Computed values

## Si2GeSn (Cm), (001) biaxial strain, ε = -0.5%
GFN1-xTB (tight binding) results
mean atomic volume: 24.5 Å3/atom

## CuAgS (Cmcm)
PBE+D3(BJ) results
E_f: -0.11 eV atom⁻¹

## CrTlTe2 (P4/mmm)
DFT-PBE results
magnetic moment: 1.04 Bohr magnetons per atom

## Re4S5SeTe2 (P3m1), at 2 GPa
DFT (LDA) results
average DOS within approximately ±0.4 eV of the Fermi level: 0.665 states/eV per atom

## Sn2Ag (I4/mmm)
PET-OMat-S (machine-learned potential) results
E_f: 0.02 eV atom⁻¹

## Al2PAs (P-4m2)
hybrid DFT (HSE06) results
calculated Eg (direct): 2.221 eV

## AlScSb2 (P4/mmm)
hybrid DFT (HSE06) results
calculated band gap: 0.00 eV

## HfZrO4 (P-4m2), -2% biaxial strain in the (001) plane
PET-OMat-S (machine-learned potential) results
strain energy: 16.19 meV atom⁻¹
half-trace of the in-plane stress tensor (compression negative): -11.63 GPa

## Bi6YNa (P4/mmm), +1.5% [001] uniaxial strain
DFT-PBEsol results
average strain perpendicular to the loading direction: -0.638 %

## Al5P2As3 (Imm2)
WC results
hole effective mass (harmonic mean over directions): 0.307 mₑ

## AlB2N2P (Cm)
PET-MAD-S 1.6+D3(BJ) (machine-learned potential) results
bulk elastic modulus: 84 GPa

## Bi2Se2Te, isolated sheet, in-plane εxx = εyy = +0.75%
PBEsol+D3(BJ) results
ionization energy: 5.88 eV

## CdHgTe2 (P1)
DFT-PBE results
length of lattice vector a: 4.663 Å
cell parameter along the b axis: 8.044 Å
c: 11.35 Å
density ρ: 7.231 g/cm^3
average nearest-neighbor distance ⟨dNN⟩: 2.795 Å

## SnGe8Si (Cm), (001) biaxial strain, ε = +3%
SevenNet-0 (machine-learned potential) results
strain energy: 7.458 meV atom⁻¹
half-trace of the in-plane stress tensor (compression negative): 1.666 GPa

## NbTiO4 (P-4m2), P = 3 GPa
hybrid DFT (HSE06) results
magnetic moment: 0.17 Bohr magnetons per atom

## AuNa (Fd-3m)
DFT-PBE results
remark: without LO-TO splitting
maximum zone-center phonon frequency (no LO-TO splitting): 193 cm-1

## TiSiC2 (P63mc)
DFT-PBEsol results
length of lattice vector a: 3.221 Å
c: 10.29 Å
density ρ: 3.591 g/cm^3
average nearest-neighbor distance ⟨dNN⟩: 1.914 Å

## beta-Mg2P2O7 (C2/m), -0.8% biaxial strain in the (001) plane
MACE-MPA-0 (machine-learned potential) results
mean atomic volume: 10.9 Å3/atom
measured: unstrained Mg2P2O7 (C2/m): volume 10.69 Å³/atom (diffraction)

## γ′-Co4N, +2.4% [111] uniaxial strain
DFT (r2SCAN) results
magnetic moment: 1.33 Bohr magnetons per atom

## MgAg2GeTe4 (I-4), -0.8% biaxial strain in the (001) plane
DFT (LDA) results
calculated band gap: 0.18 eV

## Al3NPAs (P3m1), +1.2% uniaxial strain along [0001]
DFT-PBEsol results
mean atomic volume: 17.6 Å3/atom

## SmSbTe (P4/nmm), +2.25% shear strain between [110] and [001]
hybrid DFT (HSE06) results
remark: doubtful: the run may have ended in a false, metastable or unconverged electronic or spin state
largest local magnetic moment (spin contribution): 5.036 μ_B

## zinc blende NiO (F-43m)
AM05 results
mean atomic volume: 10.7 Å3/atom
measured: NiO (Fm-3m): volume 9.12 Å³/atom (diffraction)

## ReTiSe4 (P-6m2)
DFT (LDA) results
magnetic moment: 0.00 Bohr magnetons per atom